orthorhombic SrSnO₃ (space group Pnma, #62) by r2SCAN → bulk elastic modulus 162 GPa
Li₂SiO₃ (space group Cmc2₁, #36) by r2SCAN → bulk elastic modulus 82 GPa
ScZrN₂ (space group R3̄m, #166) by r2SCAN → bulk elastic modulus 237 GPa
LiScC (space group P4/nmm, #129) by r2SCAN → bulk elastic modulus 103 GPa
Nd₂GaAlO₆ (space group P2₁/c, #14) by r2SCAN → bulk elastic modulus 189 GPa
Rh₂S₃ (space group Pbcn, #60) by r2SCAN → bulk elastic modulus 161 GPa
Mg₃Al₂O₆ (space group C2/m, #12) by r2SCAN → bulk elastic modulus 167 GPa
LiLuO₂ (space group I4₁/amd, #141) by r2SCAN → bulk elastic modulus 112 GPa
coldwellite (Pd₃Ag₂S) by r2SCAN → bulk elastic modulus 124 GPa
spinel ZnCo₂O₄ by r2SCAN → bulk elastic modulus 230 GPa
CoAl₃O₆ (space group R3, #146) by r2SCAN → bulk elastic modulus 259 GPa
LiPbF₃ (space group Amm2, #38) by r2SCAN → bulk elastic modulus 42 GPa
NbO-type WN by r2SCAN → bulk elastic modulus 374 GPa [measured: WN (P-6m2): bulk modulus 383 GPa]
rhombohedral CaUO₄ by r2SCAN → bulk elastic modulus 154 GPa
ZrTiO2 (space group P-6) by r2SCAN → bulk elastic modulus 214 GPa
rock-salt SrSe (space group Fm-3m) by r2SCAN → bulk elastic modulus 45 GPa [measured: bulk modulus 45 GPa (powder, high-pressure X-ray diffraction)]